| Crystal | Space group | Theory | V/N [Å³/atom] | experimental value |
|---|---|---|---|---|
| silver nickel fluoride Ag2NiF5 | Pbam | r2SCAN+U | 12.1 | - |
| Li2In2SiS6 | Cc | DFT-r2SCAN | 22.3 | volume = 21.87 Å³/atom (296 K, diffraction) |
| Cs2LiY(BH4)6 | Fm-3 | DFT-r2SCAN | 10.1 | - |
| yttrium aluminum sulfide Y3AlS6 | Cmc21 | DFT-r2SCAN | 22.9 | - |
| Fe3F8·2H2O | P-1 | r2SCAN+U | 10.9 | Fe3H4O2F8 (C2/m): volume = 11.03 Å³/atom (diffraction) |
| BiTeO4 | C2 | DFT-r2SCAN | 14.0 | - |
| TiGe2O6 | C2/c | DFT-r2SCAN | 12.9 | - |
| Pu2O2S | P-3m1 | DFT-r2SCAN | 18.0 | volume = 18.13 Å³/atom (diffraction) |
| AgBi2RhO6 | R3 | DFT-r2SCAN | 14.1 | - |
| aluminum molybdenum oxide AlMoO4 | Cmmm | r2SCAN+U | 10.0 | - |
| olivine MnPO4 | - | r2SCAN+U | 11.5 | - |
| Ba2IrO6 | P63mc | DFT-r2SCAN | 14.7 | - |
| Cd2Zn2TeSe3 | C2 | r2SCAN+rVV10 | 26.6 | - |
| vanadium boride V3B4 | Immm | DFT-r2SCAN | 8.4 | volume = 8.52 Å³/atom (diffraction) |
| calcium zirconium oxide Ca3Zr2O7 | Cmcm | DFT-r2SCAN | 13.7 | - |
| samarium erbium sulfide SmEr3S6 | P21/m | DFT-r2SCAN | 22.9 | - |
| copper magnesium indium selenide CuMg2InSe4 | Cm | r2SCAN+rVV10 | 25.1 | - |
| Ba2DyBiO6 | Fm-3m | DFT-r2SCAN | 15.9 | volume = 15.81 Å³/atom (diffraction) |
| NdBi2O4I | P4/mmm | DFT-r2SCAN | 19.3 | volume = 18.84 Å³/atom (diffraction) |
| copper manganese selenide Cu3MnSe4 | P-43m | DFT-r2SCAN | 21.8 | - |
| barium platinum oxide Ba4PtO6 | R-3c | DFT-r2SCAN | 17.5 | volume = 17.26 Å³/atom (diffraction) |
| strontium vanadium oxide Sr2V2O7 | P-1 | DFT-r2SCAN | 14.3 | Sr2V2O7 (P41): volume = 14.50 Å³/atom (diffraction) |
| barium aluminum selenide BaAl2Se4 | Cccm | r2SCAN+rVV10 | 28.6 | - |
| SrVO2(PO4) | P21/c | DFT-r2SCAN | 12.7 | volume = 12.65 Å³/atom (diffraction) |
| CaZr4(PO4)6 | R-3 | DFT-r2SCAN | 14.7 | - |
| PbCl2-type SnCl2 | - | r2SCAN+rVV10 | 26.2 | volume = 26.49 Å³/atom (diffraction) |
| BaMgF4 | Cmcm | DFT-r2SCAN | 14.2 | BaMgF4 (Cmc21): volume = 14.53 Å³/atom (250 K, diffraction) |
| double perovskite NaCa2IO6 | - | DFT-r2SCAN | 12.7 | - |
| vanadium sulfide V5S4 | I4/m | DFT-r2SCAN | 14.8 | volume = 14.47 Å³/atom (diffraction) |
| TaV(PO4)3 | R3c | r2SCAN+U | 13.6 | - |
| SrSnO3 | R-3c | DFT-r2SCAN | 13.3 | SrSnO3 (Pnma): volume = 13.07 Å³/atom (diffraction) |
| Cu3NbTeSe3 | R3m | DFT-r2SCAN | 23.6 | - |